PBE gives rock-salt ZrC [Fm-3m] a DOS within ~0.2 eV of E$_{F}$ of 0.154 states/eV per atom, a mean Fermi velocity ⟨v$_{F}$⟩ of 5.577 10⁵ m/s, a VRH shear modulus G of 162.5 GPa, a modulus of elasticity (Hill average) of 392.2 GPa, an elastic tensor component C$_{11}$ of 461.5 GPa and an elastic tensor component C$_{12}$ of 103.8 GPa. Experiment gives ZrC (Fm-3m) a shear modulus of 173 GPa (face-centred cubic), a Young's modulus of 400 GPa (B1), a C11 of 470 GPa (roughly, at room temperature, from phonon dispersion curves) and a C12 of 98.7 GPa (rock salt, single crystal).
PBE+D3(BJ) predicts that niobium platinum sulfide (NbPtS$_{4}$) [P2/m, no. 10] has a DOS within ~0.2 eV of E$_{F}$ of 0.599 states/eV per atom.
optB88-vdW predicts that the Na-Zn-In compound NaZn$_{2}$In$_{2}$ [I4/mmm, no. 139] has a DOS within ~0.2 eV of E$_{F}$ of 0.329 states/eV per atom.
WC predicts that TaNbC2 [P4/mmm] has a DOS within ~0.2 eV of E$_{F}$ of 0.338 states/eV per atom and a mean Fermi velocity ⟨v$_{F}$⟩ of 8.612 10⁵ m/s.